Crystal	Space group	System	Functional	Remark	Result	expt.
GeSb4STe6	P-3m1	Ti substituting for Sb (next to 6 Te), 1 in 16	rVV10	-	calculated largest gap near E_F 0.281 eV	-
Ga3AlN4	R3m	C substituting for N (site 4 of 4), 1 in 16	vdW-DF-cx	doubtful: the moment doesn't fit the electron count, so bands are partly filled on this k-mesh	calculated largest gap near E_F 1.783 eV; calculated occupied-unoccupied gap 0.000 eV	Ga3AlN4 (alloy, P63mc): band gap = 3.95 eV (film, 106 nm, 300 K, spectroscopic ellipsometry)
Ga3Al2As5	Cm	Zn substituting for Ga (site 2 of 2), 1 in 9	SCAN+rVV10	-	calculated largest gap near E_F 1.234 eV; calculated occupied-unoccupied gap 0.000 eV	Al0.40Ga0.60As (alloy, F-43m): band gap = 1.92 eV (film, 296 K, band-edge photoluminescence peak energy, composition by AES)
ordered Mg0.2Zn0.8O	Immm	-	PBEsol+D3(BJ)	-	calculated largest gap near E_F 1.256 eV; calculated occupied-unoccupied gap 1.256 eV	Mg0.2Zn0.8O (alloy, wurtzite, P63mc): optical gap = 3.75 eV (film, 300 K, nominal composition, Mg fraction 0.1725 by EDX, Tauc plot of absorption)
ordered Zr0.5Ti0.5S2	-	2D sheet	HSE06	-	calculated largest gap near E_F 1.305 eV; calculated occupied-unoccupied gap 1.305 eV	-
ZrTi2O6	C2	-	B3LYP	-	calculated largest gap near E_F 5.690 eV; calculated occupied-unoccupied gap 5.690 eV	-
PbCd5S2Se4	Cm	-	r2SCAN	-	calculated largest gap near E_F 1.122 eV; calculated occupied-unoccupied gap 1.122 eV	-
HgGa4As4S	Cm	-	SCAN+rVV10	-	calculated largest gap near E_F 0.439 eV; calculated occupied-unoccupied gap 0.439 eV	-
disodium tetraselenide	I-42d	Bi on the Se site (4-fold site), 1 in 32	r²SCAN+D3(BJ)	-	calculated largest gap near E_F 0.736 eV; calculated occupied-unoccupied gap 0.000 eV	-
CdZnGeO4	I212121	-	HSE06	-	calculated largest gap near E_F 3.300 eV; calculated occupied-unoccupied gap 3.300 eV	-
alpha-quartz germanium(IV) oxide	-	Mo on the Ge site, 1 in 9	HSEsol	-	calculated largest gap near E_F 2.984 eV; calculated occupied-unoccupied gap 2.057 eV; total magnetization of the cell 2 Bohr magnetons; highest spin moment of any atom 1.623 Bohr magnetons	undoped GeO2 (hexagonal, quartz type, P3121): band gap = 6.6 eV
copper(II) metasilicate	Pmma	Sn on the Si site, 12.5% Sn	evGW0@r²SCAN	not the ground state	calculated largest gap near E_F 4.619 eV; calculated occupied-unoccupied gap 4.619 eV	undoped CuSiO3 (dehydrated dioptase, R-3): band gap = 3.52 eV (powder, 300 K, UV-VIS reflectance)
LiTiNO	Pmmn	-	r²SCANh	-	calculated largest gap near E_F 2.126 eV; calculated occupied-unoccupied gap 2.126 eV	-
Sc3GaAl2N6	P3m1	O substituting for N (site 6 of 6), 1 in 18	r²SCAN+rVV10	-	calculated largest gap near E_F 2.797 eV; calculated occupied-unoccupied gap 0.000 eV	-
cubic dimagnesium germanide	-	-	MGGAC	-	calculated largest gap near E_F 0.889 eV; calculated occupied-unoccupied gap 0.889 eV	band gap = 0.53 eV (300 K, indirect)
strontium tin oxide	Imma	W on the Sn site, 1 in 6	HSE06	-	calculated largest gap near E_F 3.188 eV; calculated occupied-unoccupied gap 0.543 eV; total magnetization of the cell 2 Bohr magnetons; highest spin moment of any atom 1.518 Bohr magnetons	undoped SrSnO3 (Pnma): band gap = 3.9 eV (powder, 295 K, UV-Vis-NIR reflectance)
Zn2HfO4	Imma	Sb on the Zn site (4-fold site), 1 in 8	r2SCAN	-	calculated largest gap near E_F 1.211 eV; calculated occupied-unoccupied gap 0.361 eV	-
Ca2LaTaN4	Pmn21	-	MS-B86bl	-	calculated largest gap near E_F 2.447 eV; calculated occupied-unoccupied gap 2.447 eV	-
β-Y2Si2O7	C2/m	Sc substituting for Y, 25% Sc	HSE06	-	calculated largest gap near E_F 6.678 eV; calculated occupied-unoccupied gap 6.678 eV	-
Cd2Zn6S5Se3	P3m1	-	BEEF-vdW	-	calculated largest gap near E_F 0.931 eV; calculated occupied-unoccupied gap 0.931 eV	-
ordered ZnS0.25Te0.75	R3m	neutral Zn-on-Te antisite (site 3 of 3), 32-atom cell	HSE06	doubtful	calculated largest gap near E_F 0.672 eV	-
Ba2Ga4PSe7	C222	close pair	PBEsol	doubtful: the moment doesn't fit the electron count, so bands are partly filled on this k-mesh	calculated largest gap near E_F 1.090 eV; calculated occupied-unoccupied gap 0.000 eV	-
La2Zn2AsSbO2	P4mm	-	r2SCAN	-	calculated largest gap near E_F 0.460 eV; calculated occupied-unoccupied gap 0.460 eV	-
K2PdF6	P-3m1	Ag substituting for Pd, 1 in 6	r²SCAN+rVV10	-	calculated largest gap near E_F 1.272 eV; calculated occupied-unoccupied gap 0.000 eV	-
ZnGa2SnN4	I-4	neutral Sn-on-Ga antisite (site 1 of 2), 40-atom cell	HSE06	-	calculated largest gap near E_F 1.689 eV; calculated occupied-unoccupied gap 0.000 eV	-
ilmenite nickel titanium trioxide	R-3	-	mBEEF	not the ground state	calculated largest gap near E_F 2.114 eV; calculated occupied-unoccupied gap 2.114 eV	-
barium nickel trioxide	P63mc	Re on the Ni site, 1 in 6	r2SCAN	doubtful	calculated largest gap near E_F 0.690 eV	-
In3Ga5P2Sb6	Pmm2	-	HSE06	-	calculated largest gap near E_F 0.396 eV; calculated occupied-unoccupied gap 0.396 eV	-
titanite-type CaGe2O5	C2/c	Nb substituting for Ge (6-fold site), 1 in 8	HSE06	-	calculated largest gap near E_F 3.299 eV; calculated occupied-unoccupied gap 1.490 eV; total magnetization of the cell 1 Bohr magnetons; highest spin moment of any atom 0.535 Bohr magnetons	-
InGeO3	P-31m	Pb on the Ge site, 1 in 6	HSE06	-	calculated largest gap near E_F 2.289 eV; calculated occupied-unoccupied gap 2.289 eV	-
In5GaP3As3	Cm	neutral vacancy on the In sublattice (site 5 of 5), 36-atom cell	HSE06	-	calculated largest gap near E_F 0.791 eV; calculated occupied-unoccupied gap 0.000 eV	-
chalcopyrite cadmium tin diarsenide	-	Si on the Sn site, 1 in 10	HSE06	-	calculated largest gap near E_F 0.437 eV; calculated occupied-unoccupied gap 0.437 eV	undoped CdSnAs2 (I-42d): band gap = 0.26 eV